Computed values

Task: estimate the PET-OMat-S (machine-learned potential) result for VN [P63/mmc] (-1% biaxial strain in the (0001) plane).
Answer: mean atomic volume 8.5 Å³/atom
When unstrained VN (Fm-3m) is measured, the volume is 8.82 Å³/atom (293 K, diffraction).

Q: What does DFT-PBE give for Na4AgTl3 [P-4m2]?
A: The mean atomic volume is 26.3 Å³/atom.

Q: What does DFT-r2SCAN give for Th5Sb3 [P63/mcm]?
A: The mean atomic volume is 30.8 Å³/atom.

Task: estimate the DFT-PBE result for Se [Pm-3m].
Answer: mean atomic volume 22.6 Å³/atom
In the lab, Se (P21/c) shows a volume of 29.81 Å³/atom (299 K, diffraction).

Q: What does PET-OMat-S (machine-learned potential) give for Zn2CrGe2 [Imm2]?
A: The mean atomic volume is 18.0 Å³/atom.

Q: What does PET-OMat-S (machine-learned potential) give for Cd3S2Se [Imm2]?
A: The mean atomic volume is 27.3 Å³/atom.

Q: What does PET-MAD-S 1.6 (machine-learned potential) give for SnGeO4 [P2/c]?
A: The mean atomic volume is 10.4 Å³/atom.

Task: estimate the SevenNet-0 (machine-learned potential) result for NiMn2Se4 [Fd-3m] (-1.5% uniaxial strain along [001]).
Answer: mean atomic volume 17.9 Å³/atom

Task: estimate the DFT-PBE result for Sn4S3Se [C2/m].
Answer: mean atomic volume 25.7 Å³/atom

Q: What does MACE-MPA-0 (machine-learned potential) give for TaNbAl6 [P4/mmm] (+0.5% biaxial strain in the (001) plane)?
A: The mean atomic volume is 15.5 Å³/atom.

Task: estimate the DFT-PBE result for Pt3Cd3Sn2 [Pmm2].
Answer: mean atomic volume 20.2 Å³/atom

Task: estimate the SevenNet-0 (machine-learned potential) result for Ba3TaZr2O9 [P4/mmm].
Answer: mean atomic volume 15.0 Å³/atom

Task: estimate the DFT (LDA) result for Mo2C [Pbcn] (-1% biaxial strain in the (001) plane).
Answer: mean atomic volume 11.9 Å³/atom

Task: estimate the MACE-MPA-0 (machine-learned potential) result for Ti2CrN3 [C2/c].
Answer: mean atomic volume 9.1 Å³/atom

Q: What does DFT-PBEsol give for TlCl [Pm-3m]?
A: The mean atomic volume is 26.7 Å³/atom.
In the lab, it shows a volume of 29.68 Å³/atom (diffraction).

Task: estimate the DFT-PBEsol result for Sr3GeS [P3m1].
Answer: mean atomic volume 33.9 Å³/atom